hexagonal LuCuSe2 [P63mc] by r2SCAN meta-GGA → electronic permittivity by r2SCAN 8.47
orthorhombic Mg2SiO4 [Cmc21] by r2SCAN meta-GGA → electronic permittivity by r2SCAN 3.08
monoclinic InGa2AlO6 [C2/c] by r2SCAN meta-GGA → electronic permittivity by r2SCAN 3.65
AgCuCdGeSe4 [I-4] by r2SCAN meta-GGA → electronic permittivity by r2SCAN 11.52
beta-YF3 by r2SCAN meta-GGA → electronic permittivity by r2SCAN 2.57 [measured: electronic permittivity = 2.289 (along a, 295 K, polarized infrared reflectance)]
trigonal YCdAsSe [P3m1] by r2SCAN meta-GGA → electronic permittivity by r2SCAN 9.11
tetragonal LiIn2AsSe2 [I-4m2] by r2SCAN meta-GGA → electronic permittivity by r2SCAN 7.18
AlP [P2/m] by r2SCAN meta-GGA → electronic permittivity by r2SCAN 7.53 [measured: AlP (zincblende, F-43m): electronic permittivity = 7.6 (300 K)]
monoclinic InNbO4 [P2/c] by r2SCAN meta-GGA → electronic permittivity by r2SCAN 4.84
triclinic K6Li4Ba5Mg5H30 [P1] by r2SCAN meta-GGA → electronic permittivity by r2SCAN 3.65
monoclinic Sc4Se3SCl4 [Pm] by r2SCAN meta-GGA → electronic permittivity by r2SCAN 4.74
monoclinic KMoO3F [P21/m] by r2SCAN meta-GGA → electronic permittivity by r2SCAN 3.03
monoclinic Hg3Ga2S6 [P21] by r2SCAN meta-GGA → electronic permittivity by r2SCAN 6.66
KZnHTe [P63mc] by r2SCAN meta-GGA → electronic permittivity by r2SCAN 4.93
rhombohedral AlGeS [R-3m] by r2SCAN meta-GGA → electronic permittivity by r2SCAN 6.96
Na3LuY2(P2S6)3 [P1] by r2SCAN meta-GGA → electronic permittivity by r2SCAN 4.74
monoclinic Al6AsP5 [Cm] by r2SCAN meta-GGA → electronic permittivity by r2SCAN 7.47
Ba2Cu2HfS5 [C2/m] by r2SCAN meta-GGA → electronic permittivity by r2SCAN 7.23
orthorhombic LiBiO3 [Pnna] by r2SCAN meta-GGA → electronic permittivity by r2SCAN 4.79
monoclinic LiBeAl3Si33C36 [Cm] by r2SCAN meta-GGA → electronic permittivity by r2SCAN 6.68
orthorhombic PoO(TeO3) [Pca21] by r2SCAN meta-GGA → electronic permittivity by r2SCAN 5.62
tetragonal LaAgOS [P4/nmm] by r2SCAN meta-GGA → electronic permittivity by r2SCAN 6.30
orthorhombic LiGeB6 [Cmce] by r2SCAN meta-GGA → electronic permittivity by r2SCAN 7.88
monoclinic Sr2HfTiO6 [P21/c] by r2SCAN meta-GGA → electronic permittivity by r2SCAN 4.75